DFT results

compound  symmetry  case  method  remark  result  measured
HfZrSn2Se8  -  two-dimensional crystal, +1.2% uniaxial strain in its plane, at right angles to a shortest lattice vector  PBE  doubtful  electron work function 5.8 eV  -
cobalt metal (Co)  Fm-3m  spins alternating (001) planes  PBE  -  ρ_calc 9.536 g/cc; average nearest-neighbour interatomic distance 2.439 Å  Co (fcc, Fm-3m): density = 8.8 g/cm³ (298 K)
trimagnesium diphosphide (Mg3P2)  Pn-3m  -  PBE+D3  -  volume per atom 21 Å³/atom  volume = 20.75 Å³/atom (diffraction)
Mo2SeTe3  P3m1  -1% uniaxial strain along [0001]  rVV10  -  volume per atom 25 Å³/atom  -
TaNbO5  Pm  +0.8% biaxial strain in the (001) plane  PBEsol  doubtful  electron effective mass m* 0.45 m0  -
CuPdAgIn  F-43m  -  PBEsol  -  volume per atom 16 Å³/atom  -
NaInSe2  R-3m  -1.2% uniaxial strain along [1-100]  revPBE+D3(BJ)  without LO-TO splitting  ω_max(Γ) 218 cm⁻¹  -
HfZr2N3  I4/mmm  +0.8% uniaxial strain along [001]  PBEsol  -  mean transverse normal strain -0.125 %  -
HfTiSi4  C2/m  -  PBE  -  electronic density of states near the Fermi level (within about 0.4 eV) 0.261 states/eV per atom  -
α-gallium(III) phosphate  -  -2% biaxial strain in the (0001) plane  PBE  -  volume per atom 13 Å³/atom  unstrained GaPO4 (P3121): volume = 12.60 Å³/atom (173 K, diffraction)
Pb4Ti2Sb2O13  Imm2  -1.5% biaxial strain in the (100) plane  PBE  doubtful  harmonic average of the effective mass of holes over crystal directions 0.864 m0  -
gallium monoselenide (GaSe)  -  two-dimensional crystal  PBE  -  CBM depth below vacuum 4.0 eV  -
H2NiSO5  C2/c  -  HSE06  -  largest single-site spin moment (m_max) 1.770 μB  -
GaAlBAs3  P3m1  +1.6% biaxial strain in the (0001) plane  LDA  -  total energy per atom referenced to zero strain 5.415 meV/atom; ⟨σ_∥⟩ (tension positive) 2.751 GPa  -
In2GaAlO6  R3  -1% uniaxial strain along [0001]  PBEsol  -  electron effective mass m* 0.23 m0  -
W3MoS2Se6  P3m1  -  PBE+D3(BJ)  -  volume per atom 19 Å³/atom  -